BaLa2O4 in Pnma, no. 62 by r2SCAN+rVV10 => bulk modulus K 84 GPa
Na(NH3)I in P2_1/m, no. 11 by r2SCAN+rVV10 => bulk modulus K 11 GPa
Li2CuGeS4 in I-42m, no. 121 by r²SCAN => bulk modulus K 47 GPa
cation-ordered wurtzite Zn3WN4 by r2SCAN+rVV10 => bulk modulus K 166 GPa
ThTaN3 in R3c, no. 161 by r²SCAN => bulk modulus K 208 GPa
YbPtZnGa in Pnma, no. 62 by r²SCAN => bulk modulus K 88 GPa
SrPrAlO4 in I4mm, no. 107 by r²SCAN => bulk modulus K 165 GPa
Hf6C5 in C2/m by r²SCAN => bulk modulus K 209 GPa
La3ZnAlSeS6 in P2_1, no. 4 by r2SCAN+rVV10 => bulk modulus K 64 GPa
TaGeSi in P4/nmm, no. 129 by r²SCAN => bulk modulus K 170 GPa
PdBi2 in Pa-3, no. 205 by r2SCAN+rVV10 => bulk modulus K 85 GPa
Al4SiO8 in C2/m, no. 12 by r²SCAN => bulk modulus K 204 GPa [measured: Al4SiO8 (mullite, Pbam): bulk modulus = 166.5 GPa (single crystal, 298 K, derived from single-crystal elastic constants, resonant ultrasound spectroscopy)]
Dy5Lu3Ir2Ga2 in F-43m by r²SCAN => bulk modulus K 73 GPa
La16O23(O2) in P1, no. 1 by r²SCAN => bulk modulus K 117 GPa
Sc3ZrCo2Ga2 in Pn-3m, no. 224 by r²SCAN => bulk modulus K 103 GPa
Rb4NaSnWO3F9 in R3m by r²SCAN => bulk modulus K 31 GPa
ScZr3N4 in Pm-3m by r²SCAN => bulk modulus K 254 GPa
gallium(II) telluride (GaTe) in R-3m, no. 166 by r2SCAN+rVV10 => bulk modulus K 26 GPa [measured: GaTe (C2/m): bulk modulus = 30 GPa (lattice constants under pressure)]
MnGaGe in P4/nmm by r²SCAN => bulk modulus K 76 GPa
MgBeSi2N4 in Pc, no. 7 by r2SCAN+rVV10 => bulk modulus K 202 GPa
GaAlSb2 in Pmn21 by r2SCAN+rVV10 => bulk modulus K 57 GPa
Cu2ReCl6 in R-3 by r2SCAN+rVV10 => bulk modulus K 24 GPa
Cu4CoI5 in P1, no. 1 by r²SCAN => bulk modulus K 43 GPa
Y4ZrSi3 in I4/mcm, no. 140 by r²SCAN => bulk modulus K 78 GPa